Simulation summary

1. wurtzite cadmium selenide, substitutional Ti on the Cd site (TiCd), 12.5% Ti substitution: HSE06 hybrid DFT computed widest gap in the density of states around EF 1.137 eV, computed energy separation between the highest filled and lowest empty states 0.412 eV, net spin magnetic moment per cell 1.999 μ_B, highest spin magnetic moment among all atomic sites 1.603 μ_B [experiment: undoped CdSe (hexagonal, P63mc): band gap = 1.74 eV]
2. IrRh8 (I4/mmm), (001)-oriented surface, film thickness 3.8 Å: mTASK work function 4.7 eV
3. Sr4Mg3 (Cmmm), Li substituting for Mg, 1 in 12: HISS DOS near EF (about ±0.4 eV) 0.874 states/eV per atom
4. YbCu2 (P6_3/mmc): GAM DOS near EF (about ±0.4 eV) 0.464 states/eV per atom
5. Ni7SiAl8 (Fd-3m), far pair: HSE03 DOS near EF (about ±0.4 eV) 0.250 states/eV per atom
6. ScAgZn2 (F-43m): HSE06 hybrid DFT DOS near EF (about ±0.4 eV) 0.337 states/eV per atom
7. orthorhombic lanthanum indate: HSE06 hybrid DFT volume 14 Å³/atom [experiment: volume = 13.97 Å³/atom (295 K, diffraction)]
8. CoAu8 (I4/mmm), (100)-oriented surface, film thickness 17.4 Å: r2SCAN meta-GGA (remark: not the ground state) work function 5.0 eV
9. ordered In0.5Ga0.5Te, substitutional Zn on the In site (ZnIn) in a sheet, 1 of 9 replaced: HISS computed widest gap in the density of states around EF 1.597 eV, highest spin magnetic moment among all atomic sites 0.104 μ_B
10. potassium hexahydridosilicate (P-3m1), (11-20)-oriented surface, film thickness 7.9 Å: HISS computed bandgap 2.7 eV
11. HfWS4 (P2_1), (100)-oriented surface, film thickness 5.6 Å: DFT (PBEsol) average distance from each atom to its closest neighbor 2.438 angstrom, geometric slab thickness excluding atomic radii 3.447 angstrom, minimum distance between any two atoms 2.422 angstrom
12. potassium niobate (Pm): rev-vdW-DF2 computed widest gap in the density of states around EF 1.949 eV, computed energy separation between the highest filled and lowest empty states 1.949 eV
13. Ba2Sc2Sb2P (I4/mmm), neutral P-on-Sb antisite, 35-atom cell, from the pure elements: DFT (PBEsol) E_f 0.3 eV
14. TaNb2Mn3 (P4/mmm), neutral Nb-on-Ta antisite, 24-atom cell: DFT (PBEsol) DOS near EF (about ±0.4 eV) 0.476 states/eV per atom
15. MgNi2As (Cmcm), (010)-oriented surface, film thickness 14.4 Å: r2SCAN meta-GGA average distance from each atom to its closest neighbor 2.395 angstrom, geometric slab thickness excluding atomic radii 13.34 angstrom, minimum distance between any two atoms 2.243 angstrom
16. Ti2CSb (R-3m), (11-20) surface, 9.6 Å film: rev-vdW-DF2 work function 4.1 eV